In2SSe (R3m, rhombohedral) | HSE06@PBE | computed E_gap: 1.13 eV
Nb6AsP5 (Imm2), (010) surface, 15.1 Å film | PBEsol | electron work function: 4.60 eV
Al3As5Ga3Sb (P3m1, trigonal), point defect Si_Ga (site 2 of 3), 16.7% Si | PBE | unit-cell edge length a: 4.147 Å | cell parameter along the c axis: 19.97 Å | doped-site bond distance d_avg, averaged over the 4 nearest neighbours: 2.451 Å | change in average atomic volume: -0.175 %
CoFe3Ni8 (Cmmm, orthorhombic), neutral point defect Co_Fe (next to 2 Co and 10 Ni), 24-atom cell | r2SCAN | density of states within about 0.4 eV of the Fermi energy: 0.617 states/eV per atom | DOS spin polarization near EF: -55.23 % | M_tot per cell: 32.75 μB | highest spin magnetic moment among all atomic sites: 3.182 μB
Ga3O6Sc (Cm, monoclinic), neutral point defect V_Ga (site 2 of 3), 30-atom cell, from the pure elements | PBEsol | defect formation energy: 8.86 eV
FeMnNi2(100) (I-4m2, tetragonal), 7.0 Å film | PBE (remark: not the ground state) | density of states within about 0.2 eV of the Fermi energy: 1.096 states/eV per atom | DOS spin polarization near EF: -34.36 % | highest spin magnetic moment among all atomic sites: 3.927 μB
α-MgH2 (P42/mnm), (001) surface, 4.5 Å film | PBEsol+D3(BJ) | computed minimum direct band gap: 3.186 eV
CaH4Rb2 (I4/mmm, tetragonal) | PBEsol | unit-cell edge length a: 4.439 Å | cell parameter along the c axis: 14.58 Å | density ρ: 2.486 g/cm³ | mean nearest-neighbor separation: 2.419 Å | shortest nearest-neighbor distance: 2.220 Å [experiment: a = 4.498, c = 14.829 Å (diffraction)]